DFT results

PbSnAs2 (P-6m2, hexagonal) was studied in LDA, where its heat of formation equals 0.1 eV per atom.
monoclinic hafnium oxide was studied in GGA-PBEsol, where its calculated energy gap equals 4.0 eV. Experimentally, HfO2 (P21/c) has a band gap of 5.8 eV (monoclinic).
KCu3MnS4 (P-43m) was studied in PW91, where its magnetic moment per atom equals 0.3 μB/atom.
FeCo8Ni (P3m1, trigonal) was studied in PET-OMat-S (machine-learned potential), where its heat of formation equals 0.0 eV per atom.
Within HSE06@PBE, Tl2ClBr (P4/mmm, tetragonal) is found to have a calculated energy gap of 2.5 eV.
Within GGA-PBEsol, CaMnN2 (P63/mmc) (spins alternating (0001) planes) is found to have a largest on-site spin moment of 2.597 Bohr magnetons.
HgSb3 (Pm-3m, cubic) was studied in GGA-PBE, where its cell volume per atom equals 27 A^3/atom.
Within SevenNet-0 (machine-learned potential), HfTa2Nb2N5 (I4mm) (+1.5% biaxial strain in the (001) plane, other dimensions held) is found to have an energy difference ΔE with respect to the unstrained lattice of 10.69 meV atom⁻¹ and an average of the two in-plane principal stresses (tension taken as positive) of 9.791 GPa.
Within GGA-PBEsol, ReMoO6 (Pmm2) (-4.5% uniaxial strain along [010], other dimensions held) (remark: doubtful) is found to have an energy difference ΔE with respect to the unstrained lattice of 48.78 meV atom⁻¹.
Within GGA-PBEsol, Pt2Co2SiTi3 (Pm) is found to have a DOS within ~0.2 eV of EF of 0.587 states/eV per atom.
Within GGA-PBE, Sc2BC2 (I4/mmm, tetragonal) is found to have a cell length a of 3.340 Å, a c of 10.69 Å, a D_calc of 3.475 g cm⁻³ and a nearest-neighbor distance averaged over all atoms of 1.783 Å. As measured, it has a = 3.326, c = 10.674 Å (diffraction).
Within GGA-PBEsol, Ba2ZrSnS6 (P4/mmm) is found to have a D_calc of 4.524 g cm⁻³, a nearest-neighbor distance averaged over all atoms of 2.694 Å, a cell length a of 4.997 Å, a c of 9.953 Å and an avg. NN distance at the S site (2 neighbors) of 2.495 Å.
Within MACE-MPA-0 (machine-learned potential), NaMg14V (P-6m2, hexagonal) is found to have a heat of formation of 0.1 eV per atom.
Within rev-vdW-DF2, Sc2Ge2S5 (P-3m1, trigonal) is found to have a conduction-band effective mass of 0.38 m₀.
YAlN2 (Pm, monoclinic) was studied in PET-OMat-S (machine-learned potential), where its lowest optical phonon frequency at Γ (imaginary shown as negative) equals -164.0 cm^-1.
B2 TiCu (Pm-3m) (started as CsCl type) was studied in MACE-MPA-0 (machine-learned potential), where its heat of formation equals 0.0 eV per atom. As measured, TiCu (P4/nmm) has a formation enthalpy of -22.2 kJ/mol (powder, calorimetry).
KLaZr2O6 (P4/mmm, tetragonal) was studied in MACE-MPA-0 (machine-learned potential), where its bulk modulus K equals 164 GPa.
Within PBE+D3, Al2SbBr (Cm, monoclinic) is found to have a conduction-band effective mass of 0.49 m₀.
Within LDA, Pb3SnSTe3 (P4/mmm, tetragonal) ((001) plane strained biaxially by -0.5%) is found to have an energy difference ΔE with respect to the unstrained lattice of 0.700 meV atom⁻¹ and an average of the two in-plane principal stresses (tension taken as positive) of -0.770 GPa.
IrCu (Cmmm, orthorhombic) was studied in PET-OMat-S (machine-learned potential), where its cell volume per atom equals 14 A^3/atom.
TaIrO4 (P21/c, monoclinic) (P = 20 GPa) was studied in GGA-PBEsol, where its calculated energy gap equals 0.2 eV.
InGaP2 (P3m1) (+0.8% biaxial strain in the (0001) plane) was studied in HSE06@PBE, where its calculated minimum direct band gap equals 1.318 eV. In the lab, unstrained Ga0.5In0.5P (alloy, F-43m) shows a band gap of 1.9 eV (298 K, direct, random alloy (disordered Ga/In)).
Within PBEsol+U, cubic strontium titanate (uniaxial [001] strain of +1%) is found to have an energy difference ΔE with respect to the unstrained lattice of 1.012 meV atom⁻¹ and a uniaxial stress (tension positive) of 2.932 GPa.
Mg6As2BiSb (Aem2) was studied in GGA-PBE, where its heat of formation equals -0.4 eV per atom.